We ran HISS on triiron boride (Fe3B) (No. 121) (-3% equibiaxial strain in (001)) and found that its DOS within ~0.4 eV of EF is 0.254 states/eV per atom, its electron spin polarization in an energy window around EF is -22.42 % and its maximum local spin moment is 2.870 μ_B.
We ran GGA-PBEsol on Zr8Co3Cu (No. 21) and found that its DOS within ~0.4 eV of EF is 1.208 states/eV per atom.
When Ca3La6BC2Ge3 (No. 12) is calculated with GGA-PBEsol, the DOS within ~0.4 eV of EF is 0.463 states/eV per atom.
Experimentally, FePd (P4/mmm) has an ordered moment of 3.01 μB (for Fe, extrapolated from room temperature to 0 K, by neutron diffraction). When L10 iron palladium (No. 123) (parallel (FM) spin order) is calculated with LDA (VWN), the DOS within ~0.4 eV of EF is 0.791 states/eV per atom, the electron spin polarization in an energy window around EF is -55.63 % and the maximum local spin moment is 2.861 μ_B.
When Sc3S4 (No. 220) is calculated with LDA, the DOS within ~0.4 eV of EF is 0.632 states/eV per atom.
When Mg3IrO6 (R-3) (+1% biaxial strain in the (0001) plane) is calculated with OFR2, the DOS within ~0.4 eV of EF is 0.623 states/eV per atom.
When Ru4Nb3C6 (No. 166) is calculated with GGA-PBEsol, the DOS within ~0.4 eV of EF is 0.467 states/eV per atom.
We ran r2SCAN+D3(BJ)-ATM on YRu3AlSn (No. 194) and found that its DOS within ~0.4 eV of EF is 1.036 states/eV per atom.
When N2Te3O (No. 9) is calculated with PBEsol+D3(BJ), the DOS within ~0.4 eV of EF is 0.220 states/eV per atom.
When YZnSn (No. 194) is calculated with HISS, the DOS within ~0.4 eV of EF is 0.131 states/eV per atom.
When MoW3Te8 (Cc) is calculated with HSE06+D3(BJ), the DOS within ~0.4 eV of EF is 0.156 states/eV per atom.
We ran GGA-PBEsol on ordered ZnS0.375Se0.5Te0.125 (No. 123) (remark: doubtful) and found that its DOS within ~0.4 eV of EF is 0.294 states/eV per atom.
When vanadium monoxide (VO) (No. 216) is calculated with GGA-PBEsol (remark: not the ground state), the DOS within ~0.4 eV of EF is 0.984 states/eV per atom, the electron spin polarization in an energy window around EF is 57.06 % and the maximum local spin moment is 1.613 μ_B.
We ran TASK on aluminum (Al) (No. 166) and found that its DOS within ~0.4 eV of EF is 0.173 states/eV per atom.
When C12H8N2Te4 (P-1) (at 2 GPa) is calculated with r2SCAN+D3(BJ), the DOS within ~0.4 eV of EF is 0.081 states/eV per atom.
When OsGaO4 (No. 14) ((100)-plane biaxial strain: +1%, cell clamped out of plane) is calculated with r²SCAN, the DOS within ~0.4 eV of EF is 0.533 states/eV per atom, the elastic strain energy is 3.370 meV atom⁻¹ and the average in-plane stress (tensile positive) is 5.404 GPa.